Calculated properties

Task: estimate the r2SCAN+rVV10 result for Tl5Se2Cl (I4/mcm).
Answer: mean electron effective mass 0.27 m_e

Q: What does r2SCAN, of the electrons alone, at long wavelengths give for lanthanum nitride (LaN) (Cmcm, orthorhombic)?
A: The refractive index is 2.873 and the birefringence is 0.277.

Task: estimate the optB86b-vdW result for LaRu2GeP (I4mm, tetragonal).
Answer: density 8.33 g/cm³ and states at Fermi level 0.489 per eV per atom

Task: estimate the DFT-r2SCAN result for PbTaSe2 (P-6m2).
Answer: volume 24.5 Å³/atom
As measured, PbTaSe2 (P-6m2) has a volume of 23.96 Å³/atom (diffraction).